1. CaLaFeTiO6 (Pc): HSE06 electronic contribution to the dielectric constant 5.07, n 2.25, birefringence magnitude 0.011, sub-bandgap reflectance 0.148, electronic part of the polarisability (α<sub>el</sub>) 16.2 Å³ per formula unit
2. gordonite (MgAl<sub>2</sub>(PO<sub>4</sub>)<sub>2</sub>(OH)<sub>2</sub>·8H<sub>2</sub>O): r2SCAN electronic contribution to the dielectric constant 2.38, ionic permittivity 3.16, n 1.54, birefringence magnitude 0.025, sub-bandgap reflectance 0.046, electronic part of the polarisability (α<sub>el</sub>) 24.8 Å³ per formula unit [expt.: refractive index = 1.543 (gordonite, at 589 nm)]
3. double perovskite Sr2NiTeO6 (C2/m): r2SCAN+U and HSE06 electronic contribution to the dielectric constant 3.79, ionic permittivity 10.2, n 1.95, birefringence magnitude 0.013, sub-bandgap reflectance 0.103, electronic part of the polarisability (α<sub>el</sub>) 14.3 Å³ per formula unit
4. CaNi<sub>4</sub>O<sub>8</sub> (R-3m, No. 166): HSE06 electronic contribution to the dielectric constant 6.06, n 2.46, birefringence magnitude 1.074, sub-bandgap reflectance 0.178, electronic part of the polarisability (α<sub>el</sub>) 23.2 Å³ per formula unit
5. BiNaO<sub>2</sub> (C2/c, No. 15): HSE06 electronic contribution to the dielectric constant 4.52, n 2.13, birefringence magnitude 0.227, sub-bandgap reflectance 0.130, electronic part of the polarisability (α<sub>el</sub>) 7.99 Å³ per formula unit
6. Cu<sub>2</sub>Mg<sub>2</sub>P<sub>4</sub>Sr<sub>3</sub> (P-3m1, No. 164): r2SCAN electronic contribution to the dielectric constant 8.81, ionic permittivity 6.35, n 2.97, birefringence magnitude 0.315, sub-bandgap reflectance 0.246, electronic part of the polarisability (α<sub>el</sub>) 41.3 Å³ per formula unit
7. O<sub>15</sub>Pb<sub>5</sub>Ti<sub>4</sub>Zr (Cmm2, No. 35): r2SCAN electronic contribution to the dielectric constant 5.92, ionic permittivity 52.3, n 2.43, birefringence magnitude 0.071, sub-bandgap reflectance 0.174, electronic part of the polarisability (α<sub>el</sub>) 49.6 Å³ per formula unit [expt.: PbZr0.2Ti0.8O3 (alloy, P4mm): refractive index = 2.607 (film, at 633 nm, prism coupling)]
8. calcite-type BO<sub>3</sub>Sc: r2SCAN electronic contribution to the dielectric constant 3.63, ionic permittivity 9.49, n 1.90, birefringence magnitude 0.083, sub-bandgap reflectance 0.097, electronic part of the polarisability (α<sub>el</sub>) 5.58 Å³ per formula unit [expt.: refractive index = 1.78 (at 589 nm, least principal value, handbook value in mineralogists' notation)]
9. CsFO<sub>3</sub>S (P2<sub>1</sub>/c, No. 14): HSE06 electronic contribution to the dielectric constant 2.14, n 1.46, birefringence magnitude 0.024, sub-bandgap reflectance 0.035, electronic part of the polarisability (α<sub>el</sub>) 7.40 Å³ per formula unit [expt.: CsFO3S (phase not stated): refractive index = 1.4645 (at 589 nm, along c)]
10. AsLi<sub>2</sub>NaO<sub>4</sub> (Pmn2<sub>1</sub>, No. 31): HSE06 electronic contribution to the dielectric constant 2.52, n 1.59, birefringence magnitude 0.012, sub-bandgap reflectance 0.052, electronic part of the polarisability (α<sub>el</sub>) 7.30 Å³ per formula unit
11. CaBi2MnO6 (R3): r2SCAN+U and HSE06 electronic contribution to the dielectric constant 5.88, ionic permittivity 31.8, n 2.42, birefringence magnitude 0.071, sub-bandgap reflectance 0.173, electronic part of the polarisability (α<sub>el</sub>) 19.8 Å³ per formula unit
12. BaFeNa<sub>2</sub>O<sub>8</sub>V<sub>2</sub> (C2/m, No. 12): r2SCAN+U and HSE06 (remark: has imaginary modes) electronic contribution to the dielectric constant 3.61, n 1.90, birefringence magnitude 0.075, sub-bandgap reflectance 0.096, electronic part of the polarisability (α<sub>el</sub>) 21.3 Å³ per formula unit, frequency of the highest polar LO mode 951 cm^-1